DFT results

Neutral antisite Ni on the Si sublattice (NiSi) in HfNi$_{4}$Si$_{2}$ (space group P4$_{2}$/mnm) (28-atom supercell) was studied in r²SCAN+rVV10, where its density of electronic states g(E) within roughly 0.4 eV on either side of the Fermi level equals 0.730 states/eV per atom.

Within r²SCAN+D3(BJ)+SOC, Ti$_{4}$MoC$_{4}$N (space group R$\bar{3}$m) is found to have a density of electronic states g(E) within roughly 0.4 eV on either side of the Fermi level of 0.317 states/eV per atom.

A C-on-N substitution (CN) (site 1 of 7) in Hf$_{3}$Ti$_{4}$N$_{7}$ (space group I4mm) (7.14% C-doped) was studied in HSE12s, where its density of electronic states g(E) within roughly 0.4 eV on either side of the Fermi level equals 0.296 states/eV per atom.

Within HSE06+D3(BJ), the neutral Te self-interstitial (Te$_{i}$) in Ti$_{2}$SbTe$_{2}$ (space group R$\bar{3}$m) (35-atom supercell) is found to have a density of electronic states g(E) within roughly 0.4 eV on either side of the Fermi level of 0.442 states/eV per atom.

Within PBEsol, a Mg-on-Cu substitution (MgCu) in Cu$_{2}$HgGeS$_{2}$Te$_{2}$ (space group Fmm2) (1/8 substitution) is found to have a density of electronic states g(E) within roughly 0.4 eV on either side of the Fermi level of 0.163 states/eV per atom.

Within SCAN, a Ga-on-Si substitution (GaSi) in Ti$_{2}$CSi MAX phase (25% Ga-doped) is found to have a density of electronic states g(E) within roughly 0.4 eV on either side of the Fermi level of 0.365 states/eV per atom.

TaCo$_{2}$Al (space group Fm$\bar{3}$m) was studied in LDA, where its density of electronic states g(E) within roughly 0.4 eV on either side of the Fermi level equals 0.739 states/eV per atom, its spin polarization around the Fermi energy equals -4.95 %, its highest spin moment of any atom equals 0.760 μB, its MAE (positive for easy axis) equals 0.000 meV per atom, its K$_{u}$ equals 0.000 MJ/m³ and its local orbital moment on the most magnetic species equals 0.050 μB. Experimentally, it has an ordered moment of 0.75 μB (for Co).

A P-on-Se substitution (PSe) (site 1 of 7) in ordered PtS$_{0.25}$Se$_{1.75}$ (space group P3m1) (1/21 substitution) was studied in rVV10, where its density of electronic states g(E) within roughly 0.4 eV on either side of the Fermi level equals 0.272 states/eV per atom.

NiAg$_{2}$Al$_{3}$ (space group P$\bar{6}$m2) was studied in PBEsol, where its density of electronic states g(E) within roughly 0.4 eV on either side of the Fermi level equals 0.310 states/eV per atom.

Zr$_{2}$NbMo$_{3}$N$_{6}$ (space group P312) was studied in r2SCAN, where its density of electronic states g(E) within roughly 0.4 eV on either side of the Fermi level equals 0.381 states/eV per atom.

Ca2Pd4ZnSb3 (space group P-4m2) was studied in r2SCAN, where its density of electronic states g(E) within roughly 0.4 eV on either side of the Fermi level equals 0.406 states/eV per atom.

Within r2SCAN, Sc$_{6}$RuTe$_{2}$ (space group P$\bar{6}$2m) is found to have a density of electronic states g(E) within roughly 0.4 eV on either side of the Fermi level of 0.900 states/eV per atom.

Within r2SCAN, Fe on a lattice site (FeAg) in hcp Ag (1/36 substitution) is found to have a density of electronic states g(E) within roughly 0.4 eV on either side of the Fermi level of 0.316 states/eV per atom, a spin polarization around the Fermi energy of -17.62 % and a highest spin moment of any atom of 3.418 μB.

TiPd2Zn3 (space group P4mm) was studied in PBEsol, where its density of electronic states g(E) within roughly 0.4 eV on either side of the Fermi level equals 0.563 states/eV per atom, its spin polarization around the Fermi energy equals 2.48 % and its highest spin moment of any atom equals 0.344 μB.

Within LDA, a Ga-on-Si substitution (GaSi) in ordered Ti$_{5}$Ge$_{1.5}$Si$_{1.5}$ (space group P$\bar{6}$2m) (1/6 substitution) is found to have a density of electronic states g(E) within roughly 0.4 eV on either side of the Fermi level of 0.758 states/eV per atom.

An Al-on-Mo substitution (AlMo) in NbMoSi$_{2}$C$_{4}$ (space group P3m1) (1/4 substitution) was studied in HSE06, where its density of electronic states g(E) within roughly 0.4 eV on either side of the Fermi level equals 0.285 states/eV per atom.

Within r²SCAN-L, neutral antisite Co on the Pd sublattice (CoPd) in TiCoPdGa (space group I$\bar{4}$m2) (32-atom supercell) (remark: doubtful: the average over energy may be far from the value at the Fermi level itself, and can even change the other way) is found to have a density of electronic states g(E) within roughly 0.4 eV on either side of the Fermi level of 0.524 states/eV per atom.

A Sn-on-Zn substitution (SnZn) in Ti$_{4}$AuZnC$_{2}$ (space group P$\bar{6}$m2) (1/4 substitution) was studied in r2SCAN, where its density of electronic states g(E) within roughly 0.4 eV on either side of the Fermi level equals 0.589 states/eV per atom.

Within SG4, neutral antisite La on the Y sublattice (LaY) in LaY$_{2}$Cu$_{2}$Al$_{7}$ (space group C2/m) (36-atom supercell) is found to have a density of electronic states g(E) within roughly 0.4 eV on either side of the Fermi level of 0.417 states/eV per atom.

Nb$_{3}$Ru$_{5}$B$_{2}$ (space group P4/mbm) was studied in HSE12s, where its density of electronic states g(E) within roughly 0.4 eV on either side of the Fermi level equals 0.150 states/eV per atom.

Within HSE06, neutral antisite Y on the Ga sublattice (YGa) (8-fold site) in Y$_{2}$Pt$_{4}$InGa$_{3}$ (space group P$\bar{4}$m2) (30-atom supercell) is found to have a density of electronic states g(E) within roughly 0.4 eV on either side of the Fermi level of 0.400 states/eV per atom.

Within r2SCAN, a Cd-on-Mg substitution (CdMg) (14-fold site) in Ca$_{2}$Mg$_{3}$Y (space group P4/mmm) (1/12 substitution) is found to have a density of electronic states g(E) within roughly 0.4 eV on either side of the Fermi level of 0.837 states/eV per atom.

A P-on-B substitution (PB) in MgRh$_{2}$PtB (space group P4/mmm) (1/8 substitution) was studied in HSE06, where its density of electronic states g(E) within roughly 0.4 eV on either side of the Fermi level equals 0.453 states/eV per atom.

Within PBEsol, a neutral Pd monovacancy (VPd) (site 2 of 3) in Pd$_{2}$O$_{3}$ (space group Cmmm) (30-atom supercell) is found to have a density of electronic states g(E) within roughly 0.4 eV on either side of the Fermi level of 0.473 states/eV per atom.

Within SCAN+rVV10, a Bi-on-Sb substitution (BiSb) in Zr$_{6}$PtSb$_{2}$ (space group P31m) (1/12 substitution) is found to have a density of electronic states g(E) within roughly 0.4 eV on either side of the Fermi level of 0.687 states/eV per atom.

Within HISS, CaLaCo$_{4}$P$_{4}$ (space group P4/mmm) is found to have a density of electronic states g(E) within roughly 0.4 eV on either side of the Fermi level of 0.330 states/eV per atom, a spin polarization around the Fermi energy of 4.94 % and a highest spin moment of any atom of 0.967 μB.

TaWMo$_{3}$N$_{5}$ (space group P3m1) was studied in HSE06, where its density of electronic states g(E) within roughly 0.4 eV on either side of the Fermi level equals 0.407 states/eV per atom.

Within HSE06, ordered Zr$_{0.5}$Ti$_{0.5}$Te$_{2}$ (space group P2/m) is found to have a density of electronic states g(E) within roughly 0.4 eV on either side of the Fermi level of 0.259 states/eV per atom.

Within LAK, Mg$_{12}$PdIn$_{3}$ (space group P4/mmm) is found to have a density of electronic states g(E) within roughly 0.4 eV on either side of the Fermi level of 0.357 states/eV per atom.

A Ti-on-Au substitution (TiAu) in NbAu$_{2}$ (space group P6/mmm) (1/18 substitution) was studied in PBEsol, where its density of electronic states g(E) within roughly 0.4 eV on either side of the Fermi level equals 0.573 states/eV per atom, its spin polarization around the Fermi energy equals 2.78 % and its highest spin moment of any atom equals 0.370 μB.

Ta2NbRu3 (space group P4/mmm) was studied in revTPSS, where its density of electronic states g(E) within roughly 0.4 eV on either side of the Fermi level equals 0.797 states/eV per atom.

Within WC, mitrofanovite Pt$_{3}$Te$_{4}$ is found to have a density of electronic states g(E) within roughly 0.4 eV on either side of the Fermi level of 0.344 states/eV per atom.